Calculated properties

Calculations on BFe (P-6m2) (under biaxial strain of +0.75% in the (11-20) plane) with HSE06 hybrid DFT yield a density of states N(E) averaged over approximately EF ± 0.2 eV of 0.271 states/eV per atom, a mean Fermi speed of 5.710 10⁵ m/s, an energy difference ΔE with respect to the unstrained lattice of 1.919 meV/atom and an average in-plane normal stress (+ tensile, − compressive) of 5.209 GPa.
Calculations on Cd6S5Se (P-3m1) with DFT (PBEsol) yield an enthalpy of formation of -0.54 eV atom⁻¹.
With PET-OMat-S+D3(BJ) (machine-learned potential), we obtain for Br2ClY (P1) an enthalpy of formation of -2.33 eV atom⁻¹.
Calculations on Al2TaZn (I-4m2) with r2SCAN meta-GGA (remark: without LO-TO splitting) yield a highest phonon wavenumber at q = 0 (without LO–TO splitting) of 373 cm^-1.
Calculations on BiCdF8Sb (Cm) with PET-MAD-S 1.6+D3(BJ) (machine-learned potential) yield a polycrystalline shear modulus in the Voigt-Reuss-Hill approximation of 18.74 GPa, an isotropic Young's modulus in the Voigt–Reuss–Hill (VRH) scheme of 48.88 GPa and a Voigt-Reuss-Hill Poisson ratio ν_VRH of 0.304.
With MS-B86bl, we obtain for PdTi2Zr (P4/mmm) an atomic volume of 17.8 Å³ per atom.
Calculations on Ba2SrZnS4 (Cmmm) with r2SCAN meta-GGA (remark: without LO-TO splitting) yield a highest phonon wavenumber at q = 0 (without LO–TO splitting) of 277 cm^-1.
With r2SCAN meta-GGA, we obtain for MgPb2SnTe4 (R3m) (fixed Pb2CdSnTe4 cell) a computed smallest direct gap of 0.870 eV.
When LaO2Rb (R-3m) is measured, the volume is 19.82 Å³/atom (diffraction). With PET-OMAD-S (machine-learned potential), we obtain for LaO2Rb (R-3m) an atomic volume of 19.2 Å³ per atom.
With HSE06 hybrid DFT, we obtain for As2Ba4BrH (R-3m) a computed smallest direct gap of 1.951 eV.
Calculations on TiAu2Zn (Fm-3m) with r2SCAN-L yield a density of states N(E) averaged over approximately EF ± 0.2 eV of 0.563 states/eV per atom and a mean Fermi speed of 4.726 10⁵ m/s.
Calculations on AlCu (Pm-3m) with rSCAN yield a density of states N(E) averaged over approximately EF ± 0.2 eV of 0.293 states/eV per atom and a mean Fermi speed of 8.983 10⁵ m/s.
With DFT (PBEsol), we obtain for AuZnAl4 (I41/amd) an electrical resistivity at 300 K of 7.7 μΩ-cm.
With HSE06 hybrid DFT, we obtain for CGe2Si3 (I-4m2) an atomic volume of 17.1 Å³ per atom.
Calculations on Na2O5Ti2 (C2/m) with PBE0 yield a computed E_gap of 5.64 eV.
Calculations on Nb4Rh4Bi3Sb (P-43m) with DFT (PBEsol) (remark: doubtful: two programs disagree under PBEsol) yield a net magnetic moment μ of 0.28 μB/atom.
Calculations on Sr2Mg3Ga (R-3m) with HSE06 hybrid DFT yield a density of states N(E) averaged over approximately EF ± 0.4 eV of 0.579 states/eV per atom and an ω_max(Γ) of the simulation cell of 259.8 cm^-1.
Calculations on Br2Cs2HfI4 (C2/m) (fixed Tl2HfBr2I4 cell) with AM05 yield a computed smallest direct gap of 2.131 eV.
Calculations on BaCu2Sn (R-3m) with rev-vdW-DF2 yield an atomic volume of 25.5 Å³ per atom.
Calculations on CuHfTa2 (P4/mmm) with DFT (PBEsol) yield an atomic volume of 17.0 Å³ per atom.
Calculations on CNi3Zn (Pm-3m) (under biaxial strain of +1.6% in the (001) plane) with r2SCAN-L yield an atomic volume of 10.8 Å³ per atom.
With r2SCAN meta-GGA, we obtain for Cd2CuInSe4 (Cm) (under biaxial strain of -1% in the (010) plane) a length of lattice vector a of 15.51 angstrom, a unit-cell edge length b of 4.262 angstrom, a unit-cell parameter c of 7.219 angstrom, a theoretical density of 5.651 g/cm3, an average nearest-neighbor distance of 2.521 angstrom and a smallest first-neighbour distance of cadmium of 2.587 angstrom.
With PET-OMat-S (machine-learned potential), we obtain for AuNaS (Cmcm) a polycrystalline shear modulus in the Voigt-Reuss-Hill approximation of 7.65 GPa, an isotropic Young's modulus in the Voigt–Reuss–Hill (VRH) scheme of 20.45 GPa, a Voigt-Reuss-Hill Poisson ratio ν_VRH of 0.337, a vL (polycrystal) of 2.329 km/s, a speed of sound (shear waves, polycrystal) of 1.155 km/s and a ΘD (elastic) of 133.2 K.
Calculations on MoNb4 (I4/m) with r2SCAN meta-GGA yield an atomic volume of 17.5 Å³ per atom.
With HISS, we obtain for Hf2PtSe6 (P-3m1) a computed E_gap of 0.98 eV.
With vdW-DF2, we obtain for BiOSbSe2 (Cmc2_1) (remark: doubtful: it relaxed to a cell whose proportions differ from the given one's by over 8%) an enthalpy of formation of -0.61 eV atom⁻¹.
Calculations on LiScPtSi (F-43m) with SevenNet-l3i5 (machine-learned potential) (remark: without LO-TO splitting) yield a highest phonon wavenumber at q = 0 (without LO–TO splitting) of 295 cm^-1.
With r2SCAN meta-GGA, we obtain for IrO4Pd (Cmmm) (under biaxial strain of +2.25% in the (001) plane) a lowest ω_opt(Γ) (< 0 if imaginary) of -57.85 cm^-1.
With PET-MAD-S 1.6 (machine-learned potential), we obtain for ordered ScGa0.5Al1.5 (R-3m) a bulk modulus K of 98 GPa.
Calculations on Cl2HgO2Pb2 (C2/m) with DFT (PBEsol) yield a direction-averaged optical dielectric constant of 5.426 and a direction-averaged n(0) of 2.329.
Calculations on Al5AsSb4 (R3m) (+2% uniaxial strain along [1-100]) with DFT (PBEsol) yield a lowest ω_opt(Γ) (< 0 if imaginary) of 37.01 cm^-1.
Calculations on Al3Nb2Pt (Cmmm) (under biaxial strain of -1% in the (001) plane) with WC yield a density of states N(E) averaged over approximately EF ± 0.2 eV of 0.314 states/eV per atom.